Calculated properties

When RbCuTe in P4/nmm (+1% biaxial strain in the (001) plane) is calculated with GGA-PBE (remark: without LO-TO splitting), the highest zone-center phonon is 114 cm⁻¹. We ran rev-vdW-DF2 on SnGe$_{3}$Se$_{4}$ in Pm and found that its volume is 24.5 Å³ per atom. We ran PBE+SOC on AlGa$_{3}$PAs$_{3}$ in Pm and found that its theoretical band gap is 0.97 eV. We ran PET-OMat-S (machine-learned potential) on Sc in Fm-3m and found that its longitudinal speed of sound in a polycrystal is 5.023 km/s, its transverse speed of sound in a polycrystal is 2.600 km/s and its elastic Debye temperature is 297.7 K. Experiment gives Sc (P63/mmc) a longitudinal speed of sound of 5.57 km/s and a transverse speed of sound of 3.07 km/s. Experiment gives Sc (phase not stated) a Debye temperature of 360 K (low temperature limit). We ran GGA-PBE on Li$_{2}$PdO$_{2}$ in C2/m and found that its volume is 10.6 Å³ per atom. In the lab, Li2PdO2 (Immm) shows a volume of 10.41 Å³/atom (diffraction). When lanthanum zinc titanate in R-3 (-2% biaxial strain in the (0001) plane) is calculated with GGA-PBEsol, the theoretical band gap is 3.00 eV. Measurements on unstrained La2ZnTiO6 (P21/c) find a band gap of 3.9 eV (powder, diffuse reflectance). When triniobium tin in Pm-3m (-1.5% biaxial strain in the (111) plane, other dimensions held) is calculated with r²SCAN (remark: doubtful), the mean Fermi velocity is 3.138 10⁵ m/s. When FeB-type TiSi in Pnma is calculated with GGA-PBE, the density of states within about 0.2 eV of the Fermi level is 0.312 states/eV per atom. When AlBN2 in P3m1 (-3% biaxial strain in the (0001) plane, other dimensions held) is calculated with WC, the theoretical band gap is 3.32 eV. When Mg$_{2}$Al$_{5}$ in I4/mmm (-2.4% uniaxial strain along [110]) is calculated with PET-OMAD-S (machine-learned potential), the energy relative to the unstrained cell is 2.417 meV/atom and the uniaxial stress, positive in tension is -1.835 GPa. We ran PET-OMat-S (machine-learned potential) on MoRu$_{2}$Al in Fm-3m (on the lattice of NbRu2Al) and found that its longitudinal speed of sound in a polycrystal is 5.443 km/s, its transverse speed of sound in a polycrystal is 2.517 km/s and its elastic Debye temperature is 343.3 K. We ran Tersoff (force field) on wurtzite gallium(III) arsenide in P6$_{3}$mc (+1.2% uniaxial strain along [11-20]) and found that its energy relative to the unstrained cell is 0.980 meV/atom and its uniaxial stress, positive in tension is 1.155 GPa. When Be$_{4}$PdZn in F-43m is calculated with PW91, the volume is 9.9 Å³ per atom. We ran r²SCAN on cotunnite (PbCl2) in Pnma (+3% biaxial strain in the (001) plane) and found that its energy relative to the unstrained cell is 6.700 meV/atom and its mean in-plane stress, positive in tension is 1.378 GPa. When SnGeSi$_{6}$ in R3m (+1.2% biaxial strain in the (0001) plane) is calculated with GGA-PBE, the strain normal to the (0001) plane is -0.517 %. When Co$_{2}$NiCu$_{2}$ in P3m1 (+1.5% uniaxial strain along [0001]) is calculated with r²SCAN, the magnetic moment is 0.85 μB per atom. We ran HSE on WMoSeTe$_{3}$ in P3m1 (-1.6% biaxial strain in the (0001) plane) and found that its theoretical band gap is 1.04 eV. When Si$_{3}$Ge$_{2}$Sn in P3m1 (+1% biaxial strain in the (0001) plane, other dimensions held) is calculated with GGA-PBEsol, the lowest optical phonon at the zone centre (negative if imaginary) is 54.26 cm⁻¹. When Fe3Co2Ni in P4/mmm (+3% uniaxial strain along [001], other dimensions held) is calculated with GGA-PBE, the largest spin moment on one atom is 2.743 μB. When hexagonal chromium disilicide (+1% uniaxial strain along [0001]) is calculated with GGA-PBEsol, the lowest optical phonon at the zone centre (negative if imaginary) is 204.8 cm⁻¹. We ran r2SCAN+rVV10 on monoclinic aluminium niobate in C2/m (-1.5% biaxial strain in the (001) plane) and found that its volume is 11.4 Å³ per atom. When MgZn$_{3}$O$_{4}$ in Amm2 (+1% uniaxial strain along [100]) is calculated with rigid-ion Morse (force field), the energy relative to the unstrained cell is 0.355 meV/atom and the uniaxial stress, positive in tension is 0.915 GPa. We ran GGA-PBEsol on CoAgGe$_{2}$ in Pmn2$_{1}$ and found that its volume is 15.2 Å³ per atom. When Mg$_{6}$Se$_{5}$Te in R3 is calculated with PET-OMAD-S (machine-learned potential) (remark: without LO-TO splitting), the highest zone-center phonon is 294 cm⁻¹. When InAlAsSb in R3m is calculated with WC (remark: doubtful: so small a gap may close between the k-points), the theoretical band gap is 0.06 eV. We ran GGA-PBEsol on TaWMo$_{6}$ in Pm and found that its density of states within about 0.2 eV of the Fermi level is 0.551 states/eV per atom. We ran GGA-PBE on GeSc$_{2}$Te$_{4}$ in Cccm (remark: doubtful) and found that its electron effective mass is 0.40 electron masses. When Sn$_{2}$HfTiO$_{6}$ in Fm-3m (on the lattice of Pb2HfTiO6) is calculated with GGA-PBE, the electron effective mass is 0.25 electron masses. We ran PET-OMat-S (machine-learned potential) on YGaAlN$_{3}$ in Imm2 (remark: without LO-TO splitting) and found that its highest zone-center phonon is 608 cm⁻¹. We ran GGA-PBEsol on TaCuAl10 in R-3 and found that its volume is 15.7 Å³ per atom. When SiGe in P-3m1 (+2.4% biaxial strain in the (11-20) plane) is calculated with Tersoff (force field), the volume is 22.0 Å³ per atom. We ran HSE on diamond-cubic silicon in Fd-3m (at 1.5 GPa) and found that its theoretical smallest direct gap is 3.393 eV. Experimentally, Si (Fd-3m) at ambient pressure has a smallest direct gap of 3.4 eV (300 K).